| compound | symmetry | system | functional | remark | result | measured |
|---|---|---|---|---|---|---|
| AsGaInSb | Pmm2, orthorhombic | -1.6% biaxial strain in the (100) plane | DFT-PBEsol | - | elastic strain energy 5.123 meV/atom; mean biaxial stress (tension positive) -1.746 GPa | - |
| HfO10Zr4 | I4/m, tetragonal | +1.5% biaxial strain in the (100) plane | DFT-HSE06 | - | theoretical direct gap Eg,dir 5.104 eV | - |
| Pb3ZrTi2O9 | Pm | -0.5% uniaxial strain along [010] | DFT-PBEsol | doubtful | directional harmonic mean hole mass ⟨1/mh*⟩⁻¹ 0.514 m_e | - |
| CdMnO2 | R3m, rhombohedral | on the lattice of CdZnO2 | DFT-PBE | - | total magnetic moment per atom 1.22 μB per atom | - |
| wurtzite aluminum antimonide | P6_3mc, hexagonal | -1.5% biaxial strain in the (10-10) plane | DFT (LDA) | - | lowest zone-center optical phonon frequency (negative if imaginary) 44.04 cm⁻¹ | - |
| BrI2PbRb | P4/mmm, tetragonal | at 2 GPa | GW (G0W0@PBE) | - | theoretical VBM–CBM gap 1.84 eV | - |
| Mg6TeS2Se3 | C2 | - | PET-OMAD-S (machine-learned potential) | - | lowest zone-center optical phonon frequency (negative if imaginary) 58.84 cm⁻¹ | - |
| potassium tetrachloropalladate(II) (K2PdCl4) | P4/mmm, tetragonal | +0.75% biaxial strain in the (001) plane | DFT-PBEsol | without LO-TO splitting | top zone-centre optical mode 334 cm⁻¹ | unstrained K2PdCl4 (P4/mmm): highest zone-centre phonon 332 cm⁻¹ (powder, far-infrared spectrum) |
| Co6MoNb | P-6m2, hexagonal | - | DFT-PBE | - | formation energy from the elements -0.13 eV/atom | - |
| TiPd2NiSi4 | Pm | - | DFT-PBEsol | - | density 6.350 g/cm³; average nearest-neighbor distance 2.405 Å; unit-cell edge length a 8.275 Å; lattice parameter b 3.288 Å; lattice parameter c 8.361 Å; conventional-cell β 97.04 ° | - |
| scandium chloride (ScCl3) | R-3, rhombohedral | +1.5% biaxial strain in the (0001) plane | PET-OMat-S+D3(BJ) (machine-learned potential) | without LO-TO splitting | top zone-centre optical mode 341 cm⁻¹ | - |
| O6Si2Zr | C222, orthorhombic | - | SevenNet-0 (machine-learned potential) | - | volume 17.7 Å^3/atom | - |
| C3Si7 | R3m, rhombohedral | -0.75% biaxial strain in the (0001) plane | BLYP | - | mean density of states in a window of roughly ±0.2 eV centred on EF 0.153 states/eV per atom; mean biaxial stress (tension positive) -1.519 GPa | - |
| Ga2In2Se3Te | P3m1, trigonal | - | PBE+D3(BJ) | - | unit-cell edge length a 3.970 Å; lattice parameter c 16.48 Å; density 5.417 g/cm³; average nearest-neighbor distance 2.605 Å | - |
| AsB6N5 | R32, rhombohedral | - | DFT (LDA) | - | directional harmonic mean hole mass ⟨1/mh*⟩⁻¹ 0.410 m_e | - |
| AsMnPW | P3m1, trigonal | - | DFT-PBEsol | not the ground state | volume 14.1 Å^3/atom | - |
| Be2CoMn | Fm-3m, cubic | - | DFT (LDA) | doubtful: it includes the strain energy of another functional's geometry | formation energy from the elements -0.19 eV/atom | - |
| BiIPdPt | P3m1, trigonal | - | DFT-r2SCAN | - | mean density of states in a window of roughly ±0.2 eV centred on EF 0.306 states/eV per atom | - |
| Si2Sn | Fm-3m, cubic | - | DFT-PBE | - | volume 23.5 Å^3/atom | - |
| PbCdS2 | P3m1 | - | DFT-r2SCAN | - | formation energy from the elements -0.59 eV/atom | - |
| molybdenum mononitride (MoN) | P6_3/mmc, hexagonal | - | PET-OMAD-S (machine-learned potential) | - | lowest zone-center optical phonon frequency (negative if imaginary) 117.8 cm⁻¹ | - |
| B4CoMn | Pmm2, orthorhombic | - | DFT-PBEsol | - | distance from Mn to its farthest first-shell neighbor 2.110 Å | - |
| fcc tungsten | - | - | DFT-PBE | - | mean density of states in a window of roughly ±0.2 eV centred on EF 1.321 states/eV per atom; average Fermi velocity 4.594 10⁵ m/s | - |
| BiCrMg2O6 | Cmcm, orthorhombic | - | PBE+U | - | max. atomic spin moment ms 1.020 Bohr magnetons | - |